* LaAg₂Si₂ (space group I4/mmm): PET-OMat-S (machine-learned potential) volume 19.9 A^3/atom [experiment: volume 19.63 Å³/atom (diffraction)]
* 2H-BaNiO3 (space group P63/mmc), -1% biaxial strain in the (0001) plane: PBEsol volume 12.7 A^3/atom [experiment: unstrained BaNiO3 (P63/mmc): volume 13.20 Å³/atom (diffraction)]
* AuVS₂ (space group R3̄m), 20 GPa: revTPSS volume 14.3 A^3/atom [experiment: AuVS2 (P63/mmc) at ambient pressure: volume 16.49 Å³/atom (diffraction)]
* Sr₂CuO₃ (space group Immm), -1.5% (100) biaxial strain: SevenNet-0 (machine-learned potential) volume 14.6 A^3/atom [experiment: unstrained Sr2CuO3 (Immm): volume 14.54 Å³/atom (diffraction)]
* ScRuZn₅ (space group P4/mmm), +2.4% (001) biaxial strain: MS-PBEl (remark: doubtful: the differences between the cells may be largely numerical noise or rounding) volume 17.2 A^3/atom
* Sn₃S (space group Pmm2), +2% (001) biaxial strain: PBEsol volume 26.6 A^3/atom
* BaSrAl4S8 (space group C222), +1% biaxial strain in the (100) plane: SG4 volume 24.1 A^3/atom
* NiAlSn (space group F4̄3m): PBEsol volume 16.9 A^3/atom
* InMoN2 (space group R-3m): r2SCAN volume 13.2 A^3/atom
* NiAl2 (space group C2/m), -1.5% biaxial strain in the (100) plane: EAM (force field) volume 13.1 A^3/atom
* Ta7Pt6 (space group R-3m): EAM (force field) volume 17.3 A^3/atom
* SrCaMo₂O₈ (space group I4̄): PBEsol volume 13.6 A^3/atom